Benchmark for Ba2Co(SeO3)2Cl2 (Pnnm)

### Volume
| source | value | notes |
|---|---|---|
| r²SCAN+U | 17.86 Å³/atom | calculated |
| MACE-MPA-0 (machine-learned potential) | 18.71 Å³/atom | calculated |
| PBEsol | 17.38 Å³/atom | calculated |
| measured | 17.72 Å³/atom | 293 K, diffraction |